Calculated properties

paraelectric SnPS3, -0.75% isotropic strain within the (001) plane by WC -> computed band gap 1.67 eV
Mg3Zn5SSe7 (Pm), -1.5% isotropic strain within the (010) plane by PBE0@PBE -> computed direct band gap 3.347 eV
CdBr2, 2D sheet by PBE -> a 4.058 Å, average nearest-neighbor distance ⟨dNN⟩ 2.819 Å, thickness d from the bottommost to the topmost atom 3.134 Å, shortest Br–neighbor distance in the first coordination shell 2.819 Å, longest center-to-vertex distance in the Br coordination polyhedron 2.819 Å
β-Li3PO4 (Pmn21), at 3 GPa by PBEsol -> a 6.028 Å, b-axis length 5.165 Å, length of lattice vector c 4.778 Å, calculated density 2.585 g cm⁻³, average nearest-neighbor distance ⟨dNN⟩ 1.682 Å, P-site bond length averaged over the 4 nearest neighbours 1.550 Å; vs observed: Li3PO4 (Pmn21): a = 6.115, b = 5.234, c = 4.845 Å (on the paper's own axes); Li3PO4 (lithiophosphate, Pmn21) at ambient pressure: density 2.46 g/cm³ (measured specific gravity)
Be2YN2Cl (P-6m2) by GLLB-SC -> electron effective mass 1.15 m₀
CdZnCl4, sheet by HSE06 -> ionization potential (IP) 8.73 eV
ordered Hf0.8Zr0.2N (I4/mmm), (001) plane strained biaxially by +2%, remaining dimensions unchanged by LDA -> average DOS within approximately ±0.2 eV of the Fermi level 0.315 states/eV per atom, E_strain 19.34 meV/atom, ⟨σ∥⟩ (tension positive) 13.72 GPa
Nb4Co7Cu (P2/m) by PBE -> average DOS within approximately ±0.4 eV of the Fermi level 1.525 states/eV per atom
BaFe2P2 (I4/mmm), -1% biaxial strain in the (100) plane by PET-OMat-S (machine-learned potential) -> average volume per atom 17.8 A^3/atom; vs observed: unstrained BaFe2P2 (I4/mmm): volume 18.35 Å³/atom (diffraction)
Ge6SiC5 (Cm), under 8 GPa pressure by r2SCAN -> average volume per atom 12.6 A^3/atom
ordered Al0.75In0.25N (P-43m), P-43m ordered phase by r2SCAN -> a 4.522 Å, calculated density 4.521 g cm⁻³, average nearest-neighbor distance ⟨dNN⟩ 1.937 Å
MnCl2, sheet by LDA+U (remark: without LO-TO splitting) -> highest Γ-point phonon frequency 295 cm^-1
cubic CaTiO3 by revPBE -> ΔEf -2.92 eV per atom; vs observed: CaTiO3 (Pnma): formation enthalpy -1660.6 kJ/mol (298 K)
Zn3Mn (Pm-3m) by PBEsol (remark: not the ground state) -> net magnetization 0.58 μ_B/atom
SnO (Pmn21) by GW (G0W0@PBE) -> computed band gap 2.15 eV; vs observed: SnO (P4/nmm): band gap 0.7 eV
VAsCl (Amm2), (100) plane strained biaxially by -4.5%, remaining dimensions unchanged by PBE+D3(BJ) (remark: doubtful: the cell may not be fully relaxed) -> average DOS within approximately ±0.4 eV of the Fermi level 0.651 states/eV per atom, maximum local spin moment 0.850 Bohr magnetons, E_strain 44.56 meV/atom, ⟨σ∥⟩ (tension positive) -9.487 GPa
CaPbHf2O6 (Amm2), at 5 GPa by MACE-MPA-0 (machine-learned potential) -> average volume per atom 13.4 A^3/atom
PdFe2CoNi8 (P4/mmm) by PBE -> average volume per atom 11.5 A^3/atom
alpha-LiAlO2 (R-3m), (0001) plane strained biaxially by +1.5%, remaining dimensions unchanged by PBEsol -> static εr 12.4
L10 MnGa (P4/mmm), spins ferromagnetic by TPSS -> average volume per atom 12.9 A^3/atom
BiNbO4 (Pmn21) by PBE -> average volume per atom 18.0 A^3/atom; vs observed: BiNbO4 (P-1): volume 13.55 Å³/atom (diffraction)
cubic PbZrO3 by MACE-MPA-0+D3(BJ) (machine-learned potential) -> K0 167 GPa; vs observed: PbZrO3 (orthorhombic (I), Pbam): bulk modulus 154 GPa (Birch-Murnaghan fit with K' fixed at 4, high-pressure X-ray diffraction)
ZrPtS2Se2, 2D sheet, εxx = +4.5%, other strain components zero, x ∥ shortest lattice vector by PBEsol -> electron effective mass 0.43 m₀
RuCoSi4 (P4/mmm) by PBEsol -> ΔEf -0.45 eV per atom
GaAlNP (P3m1), (0001) plane strained biaxially by +1.6%, remaining dimensions unchanged by SevenNet-l3i5 (machine-learned potential) -> E_strain 4.584 meV/atom, ⟨σ∥⟩ (tension positive) 2.920 GPa
anatase-type ZrO2, under uniaxial strain of +1% in the [001] direction by PBEsol (remark: without LO-TO splitting) -> highest Γ-point phonon frequency 620 cm^-1; vs observed: unstrained ZrO2 (monoclinic, P21/c): highest zone-centre phonon 753 cm⁻¹ (powder, Raman spectroscopy)
Ru5Rh (P-3m1), +2.4% isotropic strain within the (0001) plane by PET-OMat-S (machine-learned potential) -> E_strain 26.20 meV/atom, ⟨σ∥⟩ (tension positive) 11.75 GPa
TiAu (Pmma), under 9 GPa pressure by LDA -> average DOS within approximately ±0.4 eV of the Fermi level 1.081 states/eV per atom, spin polarization near the Fermi level 2.53 %, maximum local spin moment 0.226 Bohr magnetons; vs observed: TiAu (orthorhombic Pmma) at ambient pressure: ordered moment 0.15 μB (for Ti, neutron diffraction)
rorisite (CaFCl) (P4/nmm), +2.4% biaxial strain in the (100) plane by r2SCAN -> electron effective mass 0.68 m₀
PdPtNi2 (Cmmm), in the FePtNi2 lattice by LDA (VWN) -> net magnetization 0.36 μ_B/atom
ordered Ge0.875Si0.125 (P3m1) by r²SCAN0 -> computed band gap 1.42 eV
NbTiV2Si4 (Pmmm) by PET-MAD-S 1.6 (machine-learned potential) (remark: without LO-TO splitting) -> highest Γ-point phonon frequency 406 cm^-1